Computed values

[r2SCAN meta-GGA] tetragonal ordered Ti0.5Zr1.5Pd [P4mm]: mean density of states in a window of roughly ±0.4 eV centred on EF = 0.722 states/eV per atom, Γ-point frequency of the computational cell's topmost phonon branch = 262.4 cm^-1
[HSE12] tetragonal CuAlTi2 [P4/mmm]: volume per atom = 15.1 Å3/atom
[DFT (PBEsol)] beta-tungsten trioxide [Pbcn], at 6 GPa: computed min. direct gap = 1.542 eV [observed: WO3 (P21/c) at ambient pressure: smallest direct gap 3.5 eV (direct optical gap, photoelectrochemical)]
[r2SCAN meta-GGA] Ca2CdAl7 [P4mm]: phonon-limited basal-plane resistivity at room temperature = 15.58 uOhm cm, phonon-limited electrical resistivity ρc at room temperature = 133.1 uOhm cm, dimensionless electron–phonon coupling λel-ph = 0.335, electron mean free path at room temperature = 11.86 nm
[DFT (PBEsol)] orthorhombic VW3CN [Imm2] (remark: without LO-TO splitting): highest-frequency Γ mode without LO–TO splitting = 758 cm^-1
[r2SCAN+SOC] tetragonal PbHgAg2Te4 [I-42m]: mean density of states in a window of roughly ±0.2 eV centred on EF = 0.207 states/eV per atom
[HSE06+D3(BJ)] orthorhombic copper germanate, -1% uniaxial strain along [010] (remark: not the ground state): computed energy gap = 3.42 eV [observed: unstrained CuGeO3 (orthorhombic chain germanate, Pmma): band gap 3.5 eV (optical absorption)]
[MACE-MPA-0+D3(BJ) (machine-learned potential)] KMg4Sb3 [R-3m], +3% biaxial strain in the (0001) plane: strain energy Es = 11.28 meV atom⁻¹, average in-plane stress (tensile positive) = 2.006 GPa
[DFT (PBEsol)] monoclinic CaAsH [P2_1/m]: Hill shear modulus = 25.43 GPa, VRH-averaged elastic modulus E = 63.58 GPa, Voigt-Reuss-Hill Poisson ratio ν_VRH = 0.250, polycrystalline longitudinal sound velocity = 4.666 km/s, shear sound speed (polycrystalline) = 2.693 km/s, Debye temperature from elastic constants = 337.7 K
[AM05] orthorhombic Cu2Ca3 [Immm]: E_form = 0.00 eV/atom
[DFT (PBEsol)] rhombohedral ScTlF6 [R-3], +1.2% uniaxial strain along [0001]: static εr = 8.4
[r2SCAN meta-GGA] monoclinic PbCuSr2Te4 [P2/m]: crystal density = 5.859 g/cm^3, mean nearest-neighbor separation = 3.039 Å, a-axis length = 8.177 Å, unit-cell edge length b = 4.356 Å, unit-cell parameter c = 8.208 Å, angle between the a and c axes of the conventional cell = 112.0 °